Calculated properties

According to LDA, As$_{2}$Ga$_{4}$PSb in R3m has a cell volume per atom of 23 Å³ per atom.
At the HISS level, As2Te2Se in Immm shows a computed bandgap energy of 0.0 eV. Measurements on As2Te2Se (amorphous) find an optical gap of 1.2 eV (absorption gap extrapolated to 0 K).
According to PET-OMat-S+D3(BJ) (machine-learned potential), rock-salt strontium sulfide has an isotropic average of the lattice thermal conductivity tensor at 300 K of 13.50 W m⁻¹ K⁻¹ and an average lattice thermal conductivity of the isotopically pure crystal at 300 K of 13.62 W m⁻¹ K⁻¹.
According to DD-RSH-CAM+SOC, K$_{3}$Rb$_{3}$S$_{2}$Se$_{3}$Te in R3 has a computed bandgap energy of 2.8 eV.
At the r2SCAN level, Mo3Rh in Immm shows a D(E) averaged from about 0.2 eV below to about 0.2 eV above E$_{F}$ of 0.960 states/eV per atom, a Fermi velocity averaged over the Fermi surface of 3.719 10⁵ m/s, an orientationally averaged unscreened plasma frequency of 5.569 eV and a ρ × λ (directional average) of 7.751 10⁻¹⁶ Ω m².
At the MS-PBEl level, WN (tungsten mononitride) in P6$_{3}$/mmc (remark: doubtful: it includes the strain energy of another functional's geometry) shows an energy per atom referenced to the Cm structure of 175.1 meV per atom.
According to HSE06, Al$_{3}$Ga$_{2}$N$_{5}$ in Imm2 (pressurized to 5 GPa) has a computed E$_{g}$ (direct) of 4.609 eV. In the lab, Al0.6Ga0.4N (alloy, wurtzite, P63mc) shows a band gap of 4.72 eV (film, 295 K, optical transmission).
According to r2SCAN, HP-bismuth oxide (+1.6% isotropic strain within the (0001) plane) has a cell volume per atom of 17 Å³ per atom. In the lab, unstrained Bi2O3 (P-421c) shows a volume of 16.88 Å³/atom (diffraction).